We ran GAM on Sc2NO in C2/m and found that its cell volume per atom is 11.6 Å3/atom.
We ran HSE06 hybrid DFT on HfV2Rh9 in P-3m1 (+1.6% (0001) biaxial strain, out-of-plane dimension fixed) and found that its theoretical band gap is 0.00 eV.
As measured, unstrained Mg (hcp, P63/mmc) has an electron–phonon coupling constant of 0.29 (tunnelling, proximity tunnel effect). We ran r2SCAN meta-GGA on hcp Mg in P63/mmc (-2.4% uniaxial strain along [11-20]) and found that its electron-phonon coupling constant λ is 0.224 and its electron mean free path (EMFP) at 300 K is 27.29 nm.
We ran HSE12s on CsVTe2 in C2/c and found that its total magnetic moment per atom is 0.50 μB per atom.
When MgCd2ZnSSe3 in Pm is calculated with DFT (PBEsol), the cell volume per atom is 25.2 Å3/atom.
When TaPtGa in F-43m (+2% uniaxial strain along [110]) is calculated with PET-OMAD-S (machine-learned potential), the strain energy is 4.272 meV/atom and the uniaxial stress (tension positive) is 3.904 GPa.
When Cs3RbAu2P2 in Pm is calculated with DFT (PBEsol) (remark: without LO-TO splitting), the highest-frequency Γ mode without LO–TO splitting is 303 cm⁻¹.
When unstrained Pt (Fm-3m) is measured, the plasma energy is 5.15 eV (Drude fit by eye to infrared optical constants). When unstrained Pt (fcc, Fm-3m) is measured, the plasma energy is 5.15 eV (optical). We ran MGGAC on face-centered cubic platinum (+2.25% (111) biaxial strain) and found that its density of states within about 0.2 eV of the Fermi energy is 1.554 states/eV per atom, its mean magnitude of the group velocity on the Fermi surface is 4.438 10⁵ m/s, its orientationally averaged unscreened plasma frequency is 8.704 eV, its basal-plane Drude plasma energy ħω_p is 8.267 eV, its unscreened plasma frequency along c is 9.517 eV and its direction-averaged ρλ is 4.041 10⁻¹⁶ Ω m².